Simulation summary

At the OFR2 level, MoCuAl4 in I4/mmm shows a calculated band gap Eg of 0.00 eV. According to DD-r²SCANH, KMgCuSe2 in P2/c has a calculated band gap Eg of 4.08 eV. At the LDA level, hexagonal Kr in #194 (under an applied pressure of 3 GPa) shows a calculated band gap Eg of 6.89 eV. When Kr (solid, Fm-3m) at ambient pressure is measured, the band gap is 11.6 eV (single crystal). At the HISS+SOC level, tetragonal Ti3Ir2Pt in #123 shows a calculated band gap Eg of 0.00 eV. According to HSE06, MoPt2-type VPt2 (+1% biaxial strain parallel to (001)) has a calculated band gap Eg of 0.00 eV. At the HSE06 level, monoclinic Zr2N2O in #12 shows a calculated band gap Eg of 2.79 eV. According to HSE06, zinc-blende ZnSe in F-43m has a calculated band gap Eg of 2.46 eV. Measurements on it find a band gap of 2.67 eV (zincblende). At the rev-vdW-DF2 level, monoclinic CsRbSn2O3 in #5 shows a calculated band gap Eg of 1.46 eV. According to r2SCAN, L12 TiIr3 (-1% biaxial strain parallel to (001)) has a calculated band gap Eg of 0.00 eV. At the HISS+SOC level, orthorhombic Cu2SiS3 in #36 shows a calculated band gap Eg of 2.76 eV. Measurements on Cu2SiS3 (Cc) find a band gap of 2.56 eV (powder). According to HSE06+D3, Si2TeS3 in Cm has a calculated band gap Eg of 2.99 eV. At the HSEsol+SOC level, Ag2SiTe3 in P21/c shows a calculated band gap Eg of 0.82 eV. At the HISS level, tetragonal BaPt2As in #122 (-3% uniaxial deformation along [110]) shows a calculated band gap Eg of 0.00 eV. According to HSE06+D3(BJ), monoclinic AgAuS2 in #12 (ε = +2% along [100], all other strain components zero) (remark: doubtful) has a calculated band gap Eg of 0.68 eV. At the PBEsol level, orthorhombic ZnGa2SiN4 in #25 shows a calculated band gap Eg of 1.02 eV. According to r2SCAN, orthorhombic Ni5Si in #65 has a calculated band gap Eg of 0.00 eV. At the r²SCAN+rVV10 level, SnCdSeTe in Pmn21 shows a calculated band gap Eg of 0.00 eV. At the HSE06 level, Au3NbTe4 in P-43m (-2% biaxial strain in the (110) plane) shows a calculated band gap Eg of 1.44 eV. At the HSE06 level, orthorhombic K3Na6As2P in #71 (-1.5% biaxial strain parallel to (010)) shows a calculated band gap Eg of 1.41 eV. At the HSE03 level, Al3Ge in Fm-3m shows a calculated band gap Eg of 0.00 eV. According to HISS, tetragonal CdY2Ag in #123 (-1.2% biaxial strain parallel to (001)) has a calculated band gap Eg of 0.00 eV. According to HSE06, wolframite-type ScTaO4 in #13 (-1% uniaxial deformation along [100]) has a calculated band gap Eg of 5.78 eV. At the HSE06 level, Ba2GaO3Cl in P4/nmm (on the lattice of Ba2ScO3Cl) shows a calculated band gap Eg of 3.06 eV. At the HSE06 level, tetragonal BaRuCoAs2 in #119 shows a calculated band gap Eg of 0.00 eV.